DFT results

In experiments on C16H12S2 (P21), the volume is 10.77 Å³/atom (300 K, diffraction).
Q: What does HSE06+D3 give for C16H12S2 [No. 4]?
A: The volume is 10.6 Å³ per atom.

Task: estimate the BEEF-vdW result for Be1 Cd3 Se4 [No. 160].
Answer: mean electron effective mass 0.09 electron masses

Experiment gives UCo2Ge2 (I4/mmm) a volume of 15.81 Å³/atom (diffraction).
Task: estimate the PBEsol result for UCo2Ge2 [I4/mmm].
Answer: volume 15.1 Å³ per atom

Task: estimate the PBEsol result for Hg3 Mn1 Se4 [No. 215].
Answer: transverse speed of sound in a polycrystal 1.361 km/s and elastic Debye temperature 151.5 K

Task: estimate the r2SCAN result for Cu1 Pd2 Pt3 [No. 164] (at 6 GPa).
Answer: density of states within about 0.2 eV of the Fermi level 1.410 states/eV per atom

Task: estimate the r2SCAN result for Ba1 Bi1 Br1 Ca1 [No. 166].
Answer: shear modulus (Hill average) 13.45 GPa, Young's modulus (Hill average) 34.83 GPa, elastic constant C11 45.50 GPa, elastic constant C12 24.01 GPa and elastic constant C13 19.89 GPa

Q: What does r²SCAN+rVV10 give for Fe7 Ni2 [No. 162]?
A: The net magnetic moment is 2.35 μB per atom.

Q: What does r2SCAN give for ordered Mg0.6Hg0.4S [No. 119]?
A: The mean electron effective mass is 0.23 electron masses.